compound & space group & case & method & remark & result & measured \\
\hline
Nb$_{11}$WSi$_{11}$B (231) & Amm2 & - & DFT (r2SCAN) & - & surface energy 1.47 J/m² & - \\
Ba$_5$BiSc$_2$O$_7$ & P4/mmm & - & DFT (r2SCAN) & - & volume per atom 20.4 A^3/atom & - \\
YScS3 & Pnma & (001) surface & DFT (r2SCAN) & - & surface energy 0.86 J/m² & - \\
Ca$_3$SiO$_4$(O$_2$) & C2/c & (211) surface & HSE06, as a correction to r2SCAN+rVV10 & about 0.4 eV less on a face of like energy & IP_HSE06 5.58 eV; electron affinity χ calculated with HSE06 -0.26 eV & - \\
Zr$_5$AgIn$_2$ (101) & I4/mcm & - & DFT (r2SCAN) & - & surface energy 1.54 J/m² & - \\
AcN$_2$ (111) & C2/c & - & RPBE & - & RPBE adsorption energy of H -0.36 eV & - \\
elemental silver & - & - & DFT (r2SCAN) & - & ⟨γ⟩_Wulff 0.97 J/m²; area fraction of the dominant facet family in the Wulff shape 55 %; flatness of the equilibrium crystal habit 1; crystal elongation from the Wulff construction 1; sphericity of the equilibrium crystal shape 0.95; formation energy E$_f$ of 5 nm NPs 0.134 eV per atom & mean surface energy 1.12 J/m² (at the melting point) \\
Ca$_9$Y$_2$O$_{12}$ & C2/m & - & r2SCANh & - & volume per atom 14.4 A^3/atom & - \\
W$_6$Re$_2$PtC$_7$ & P$\bar{6}$m2 & - & DFT (r2SCAN) & - & density 16.63 g/cm³; ΔE vs. competing phases 60 meV per atom; E$_{coh}$ per atom 7.74 eV per atom; density of states at the Fermi energy 0.23 per eV per atom & - \\
CaSmAlSiO$_6$ & R3 & - & DFT (r2SCAN) & 4f levels left out & computed bandgap 5.35 eV & - \\
NiCu$_4$Zn & Pmma & - & DFT (r2SCAN) & - & compression modulus 165 GPa & - \\
TiTa$_5$Re$_{10}$N$_{24}$ & P$\bar{1}$ & - & DFT (r2SCAN) & - & enthalpy of formation -0.55 eV per atom & - \\
CoBe3Zn2 & R-3m & - & DFT (r2SCAN) & - & compression modulus 145 GPa & - \\
Ni3Cu2Al5 & P4/mmm & - & DFT (r2SCAN) & - & volume per atom 12.2 A^3/atom & - \\
BeRe$_3$N$_6$ (203) & Cmc2$_1$ & - & DFT (r2SCAN) & - & surface energy 1.44 J/m² & - \\
rock-salt yttrium monotelluride & - & no spin & DFT (r2SCAN) & - & volume per atom 29.3 A^3/atom & YTe (Fm-3m): volume 28.30 Å³/atom (diffraction) \\